Fe₂CoGa (F4̄3m, #216) / DFT-PBEsol / formation energy -0.15 eV/atom
B1 KH / BEEF-vdW / atomic volume 23.8 Å³ per atom [experiment: volume 23.15 Å³/atom (diffraction)]
PbVO₂(SeO₃)F (Pbca, #61), structure relaxed at the r²SCAN level / r2SCANh / theoretical band gap E_g 3.78 eV [experiment: PbVO2(SeO3)F (orthorhombic): band gap 2.69 eV]
chalcopyrite AgGaSe₂, structure relaxed at the r²SCAN level / r2SCAN with independent particles and r2SCAN's gap / high-frequency relative permittivity 8.00 [experiment: electronic permittivity 6.8 (298 K)]
BaMn₂As₂ (I4/mmm, #139) / revPBE+D3 / formation energy -0.67 eV/atom
Rb₅Li₆B₁₁O₂₂ (C2, #5) / DFT-PBEsol / formation energy -2.39 eV/atom
K₂Mg(CO₃)₂ (R3̄m, #166) / DFT-HSE06 / unit cell dimension a 5.153 angstrom / unit-cell parameter c 17.621 angstrom [experiment: a = 5.155, c = 17.31 Å (298 K, synchrotron powder XRD)]
ZnSeO₃ (Pbca, #61) / rVV10 / formation energy -1.18 eV/atom [experiment: ZnSeO3 (α): formation enthalpy -636.8 kJ/mol, or -1.32 eV/atom (single crystal, 298.15 K, solution calorimetry)]
Ba₆Ge₂₅ (P4₁32, #213) / r2SCAN0 / formation energy -0.29 eV/atom
CsTmZnTe3 (Cmcm) / B3LYP (remark: 4f levels left out) / theoretical band gap E_g 2.59 eV
FeB-type YNi (Pnma) / MS2 / unit cell dimension a 7.159 angstrom / b 4.057 angstrom / unit-cell parameter c 5.464 angstrom [experiment: a = 7.12 Å (single crystal, single-crystal rotation and Weissenberg X-ray photographs, on the paper's own axes)]
Tl₆SI₄ (P4/mnc, #128), cell and ions relaxed in r2SCAN+rVV10 / mTASK / theoretical band gap E_g 3.20 eV [experiment: band gap 2.1 eV]
rutile FeF2 (P42/mnm) / PBE0 (remark: in its own antiferromagnetic order) / magnetization M 0.00 μB per atom [experiment: FeF2 (amorphous): saturation moment per atom 1.3 μB (film, approximate; saturated at high field, below 21 K, magnetization)]
CdSb-type ZnSb / r2SCAN+D4 / compressional wave velocity v_p 4.05 km/s / shear wave velocity 2.36 km/s / Debye temperature T_D 269 K [experiment: longitudinal speed of sound 4.088 km/s (polycrystal, 295 K, ultrasonic pulse-echo), transverse speed of sound 2.25 km/s (at room temperature, from ultrasonic elastic constants), Debye temperature 248 K (orthorhombic ZnSb, single crystal, calorimetric, heat capacity)]
rhombohedral Bi2Se3 (R-3m) / DFT-PBEsol / atomic volume 28.1 Å³ per atom [experiment: volume 28.38 Å³/atom (diffraction)]
LiAlO₂ (P4₁2₁2, #92) / r2SCAN+D4 / atomic volume 10.3 Å³ per atom [experiment: volume 10.52 Å³/atom (diffraction)]
Mn₄Nb₂O₉ (P3̄c1, #165) / DFT (LDA) / μ_spin(Mn) 3.66 μ_B [experiment: ordered moment 5 μB (trigonal, for Mn, 4.2 K)]
AlB2-type YB₂ / MACE-MPA-0 (a learned potential that was trained on PBE), at its own relaxed structure and not DFT's / atomic volume 11.9 Å³ per atom [experiment: volume 11.98 Å³/atom (diffraction)]
CaSi₂B₂O₈ (Pnma, #62) / r2SCAN+D4 / total (electronic + ionic) dielectric constant 6.9 [experiment: static permittivity 6.74 (by parallel-plate capacitance, on a single crystal)]
LiMgVO₄ (Cmcm, #63) / DFT-r2SCAN / cohesion energy 5.50 eV/atom
rock-salt YSb (Fm3̄m, #225) / r2SCAN+D3 / unit cell dimension a 6.174 angstrom [experiment: a = 6.165 Å (NaCl type)]
scheelite LiLuF₄ / optB86b-vdW / bulk modulus B 89 GPa [experiment: bulk modulus 85 GPa (tetragonal I4_1/a, Birch-Murnaghan fit to experimental P-V data)]
MnBr₂ (P3̄m1, #164) / MS2 / unit cell dimension a 3.843 angstrom / unit-cell parameter c 6.667 angstrom [experiment: a = 3.869 Å (CdI2 type)]
LiGaO₂ (Pna2₁, #33) / PBE+D3 / unit cell dimension a 5.413 angstrom / b 6.357 angstrom / unit-cell parameter c 5.027 angstrom [experiment: a = 5.395, b = 6.367, c = 5.005 Å (diffraction, on the paper's own axes)]